Calculated properties

compound & symmetry & case & experiment & functional & remark & result \\
\hline
orthorhombic yttrium oxide YO$_2$ & Immm & - & - & mTASK & - & calculated lowest direct band-gap energy E$_{dir}$ 5.709 eV \\
tetragonal Mg-Sc-Zr compound MgScZr & P4/nmm & - & - & r2SCAN & - & ρ$_{0λ}$ along c 51.62 10⁻¹⁶ Ω m² \\
orthorhombic barium strontium bismuth oxide BaSr$_3$Bi$_2$O & Immm & - & - & HSE12+SOC & doubtful: the cell and its end members may not have kept one structure & alloy formation enthalpy from the I4/mmm parent compounds Ba$_4$Bi$_2$O and Sr$_4$Bi$_2$O 54.05 meV/atom \\
monoclinic Bi$_3$SbS$_3$Te$_3$ & Pm & uniaxial strain ε = -1.6% along [010] & - & r2SCAN+D3(BJ) & - & calculated electronic band gap 0.69 eV \\
orthorhombic In$_3$GaAs$_3$Sb & Pmm2 & - & - & HSE06 & without LO-TO splitting & highest phonon wavenumber at q = 0 (without LO–TO splitting) 241 cm-1 \\
tetragonal Al$_4$P$_3$As & P-4m2 & - & - & PBEsol & - & E$_f$ -0.54 eV per atom \\
tetragonal tantalum nickel germanide TaNi$_2$Ge$_3$ & P4/mmm & - & - & HSE06 & - & calculated electronic band gap 0.00 eV \\
δ-Pd2Al3 & P-3m1 & - & - & PET-OMAD-S (machine-learned potential) & without LO-TO splitting & highest phonon wavenumber at q = 0 (without LO–TO splitting) 337 cm-1 \\
cubic cesium lead chloride CsPbCl$_3$ & Pm-3m & keeping the CsYbCl$_3$ lattice & - & SevenNet-0 (machine-learned potential) & without LO-TO splitting & highest phonon wavenumber at q = 0 (without LO–TO splitting) 216 cm-1 \\
Ti2O & Pnnm & - & - & r2SCAN+SOC & - & calculated electronic band gap 0.00 eV \\
rhombohedral ScSnSbTe$_4$ & R3m & uniaxial strain ε = +2% along [0001] & - & SCAN+rVV10 & - & calculated lowest direct band-gap energy E$_{dir}$ 0.509 eV \\
anti-Ruddlesden–Popper Ca$_4$Bi$_2$O & - & - & - & r2SCAN & without LO-TO splitting & highest phonon wavenumber at q = 0 (without LO–TO splitting) 316 cm-1 \\
tetragonal Ti-Fe compound Ti$_5$Fe & P4/mmm & - & - & r2SCAN & - & volume 15.7 A^3/atom \\
monoclinic barium calcium tin sulfide Ba$_3$Ca$_2$SnS$_6$ & C2 & keeping the Ba$_3$Pb$_2$SnS$_6$ lattice & - & DD-r2SCANH & - & calculated electronic band gap 3.35 eV \\
tetragonal calcium lead telluride CaPbTe$_2$ & P4/mmm & - & - & r2SCAN & - & volume 33.9 A^3/atom \\
cubic La-Ni-Bi compound LaNiBi & F-43m & - & - & LDA & - & elastic constant C$_{44}$ 29.42 GPa; Poisson's ratio (Voigt–Reuss–Hill average) 0.281; longitudinal sound velocity v$_l$ (polycrystalline) 3.940 km s⁻¹; shear sound speed (polycrystalline) 2.175 km s⁻¹; θ$_D$ from elastic constants 251.0 K \\
Ba2SrB2O6 & R-3m & - & - & HSE06 & - & calculated lowest direct band-gap energy E$_{dir}$ 5.214 eV \\
SrThBr6 & R-3 & +2% biaxial strain in the (0001) plane, other dimensions held & - & r2SCAN & - & strain-induced change in total energy 2.027 meV/atom; mean biaxial stress (tension positive) 0.382 GPa \\
rhombohedral KNO$_3$ & R3m & (10-10) in-plane biaxial strain of +1% & - & CHGNet 0.3.0 (machine-learned potential) & - & strain-induced change in total energy 0.211 meV/atom; mean biaxial stress (tension positive) 0.195 GPa \\
tetragonal Nb-Co-Al compound NbCo$_3$Al$_2$ & P4/mmm & - & - & HSEsol & - & calculated electronic band gap 0.00 eV \\
tetragonal barium rhodium silicide BaRhSi$_3$ & I4mm & - & - & LDA & - & calculated electronic band gap 0.00 eV \\
orthorhombic Hf$_2$GeSiO$_8$ & Cmm2 & - & - & HSE06 & - & calculated electronic band gap 4.68 eV \\
β-Ge3N4 & P63/m & +3.6% shear strain between [1-100] and [11-20] & - & EV93 & - & calculated lowest direct band-gap energy E$_{dir}$ 2.530 eV \\
tetragonal zirconium niobium nitride ZrNbN$_2$ & P4/mmm & - & - & SevenNet-0 (machine-learned potential) & without LO-TO splitting & highest phonon wavenumber at q = 0 (without LO–TO splitting) 367 cm-1 \\
2H-WTe2 & P63/mmc & +2.4% biaxial strain in the (0001) plane, other dimensions held & WTe2 (1T'): band gap = 0.06 eV (monolayer, film, epitaxial, approximate, spin-orbit gap, STS and ARPES) & GW (G0W0@HSE06) & - & calculated electronic band gap 1.03 eV \\
β-Ga2O3 & C2/m & +2% biaxial strain in the (001) plane & unstrained Ga2O3 (β, C2/m): highest zone-centre phonon = 772 cm⁻¹ (298 K, Ag(10), highest Raman-active mode) & PBEsol & without LO-TO splitting & highest phonon wavenumber at q = 0 (without LO–TO splitting) 722 cm-1 \\
tetragonal Ti-Mo-Cu compound Ti$_4$MoCu$_3$ & P4/mmm & keeping the Ti$_4$MoRu$_3$ lattice & - & HSE06 & - & density of states within about 0.2 eV of the Fermi energy 0.603 states/eV per atom; degree of spin polarisation around E$_F$ 7.41 %; maximum local spin moment 0.917 μB \\
t-HfO$_2$ & - & at a pressure of 2.5 GPa & HfO2 (P21/c) at ambient pressure: volume = 11.53 Å³/atom (diffraction) & LDA & - & volume 10.5 A^3/atom \\
SeS & P1 & +1.5% biaxial strain in the (010) plane & - & HSE06+BSE & - & ground-state direct-exciton binding energy 0.470 eV; E$_{opt}$ (first bright exciton) 2.353 eV \\
triclinic Ti-Nb-Ni-Ga compound TiNbNi$_8$Ga$_2$ & P-1 & - & - & PET-OMat-S (machine-learned potential) & - & compression modulus 175 GPa \\
orthorhombic molybdenum tin germanide Mo$_2$Sn$_3$Ge & Fmm2 & keeping the Mo$_2$Sn$_3$Pb lattice & - & HSE06 & - & density of states within about 0.2 eV of the Fermi energy 0.254 states/eV per atom \\
orthorhombic Ir-Cu-Zn compound Ir$_2$CuZn$_3$ & Cmmm & keeping the Ir$_2$AuZn$_3$ lattice & - & optB86b-vdW & - & calculated electronic band gap 0.00 eV \\